Computed values

Ti₃Cu₂Al₄(110) surface in C2/m, No. 12, 11.2 Å film; HISS; work function: 3.99 eV
Zr₂N₂Te in P-3m1, No. 164, neutral Va_{Te} center, 30-atom cell; LDA; density of states within about 0.4 eV of the Fermi level: 0.211 states/eV per atom
Fe₉PtNi₂ in P4/mmm, No. 123, Al_{Fe} center (next to 8 Fe), 1 in 18; PBEsol; substitution energy: -1.02 eV
Sc3Ir2In3, (10-10) film, about 13 Å thick (on the ordered crystal's own axes), with Mg for the outermost Sc; PBEsol; mean distance to the nearest neighbour: 2.724 Å; height between the outermost atoms: 11.48 Å; distance from a replaced site to the nearest atom of the rest of the film: 2.671 Å
Y₂Sc₂In₃N₇ in C2/m, No. 12, neutral Va_{Sc} center, 42-atom cell, from the pure elements; HSE06 (remark: doubtful: it includes the strain energy of another functional's geometry); formation energy: 11.07 eV
2H β-GaSe, vanadium substituting for gallium, 1 in 16; DD-PBE0; calculated widest gap near the Fermi level: 1.426 eV; calculated gap between filled and empty levels: 1.426 eV; net spin moment of the cell: 2 μB; largest spin moment on one atom: 1.972 μB [experiment: undoped GaSe (P63/mmc): band gap = 1.98 eV (295 K, optical absorption)]
RbLiCdS₂ in I-4m2, No. 119, Na_{Li} center, 1 in 5; HSE12; calculated widest gap near the Fermi level: 3.265 eV; calculated gap between filled and empty levels: 3.265 eV
CsRbHgF₆ in P3m1, No. 156, neutral Csᵢ center, 27-atom cell, from the pure elements; PET-MAD-S 1.6 (machine-learned potential); formation energy: -2.61 eV
SrAu₂P in I-4m2, No. 119; SevenNet-0 (machine-learned potential); elastic constant C44: 6.38 GPa; Poisson's ratio (Hill average): 0.425
TiNb₃C₂P₂ in P3m1, No. 156; PBEsol; calculated band gap: 0.00 eV
Au₃Zn₈ in C2/m, No. 12; HSE06; formation energy: -0.17 eV per atom
Zr₄NiCu in P4/mcc, No. 124; PET-OMat-S (machine-learned potential); lowest optical phonon at the zone centre (negative if imaginary): 83.15 cm⁻¹
La₃Co₂Sn₇ in P2/m, No. 10, neutral Sn_{Co} center, 24-atom cell, from the pure elements; HSE06 (remark: doubtful: it includes the strain energy of another functional's geometry); formation energy: 1.18 eV
BeTe in F-43m, No. 216, Ge_{Te} center, 1 in 27; HSE06; calculated widest gap near the Fermi level: 1.365 eV; net spin moment of the cell: 2 μB; largest spin moment on one atom: 0.481 μB [experiment: undoped BeTe (zincblende, F-43m): band gap = 2.7 eV]
Ca₂Mg₃Zn in R-3m, No. 166, In_{Zn} center, 1 in 4; mBEEF; density of states within about 0.4 eV of the Fermi level: 0.596 states/eV per atom
V₈CrW₃ in C2/m, No. 12; r2SCAN; longitudinal speed of sound in a polycrystal: 5.554 km/s; transverse speed of sound in a polycrystal: 2.494 km/s; elastic Debye temperature: 349.4 K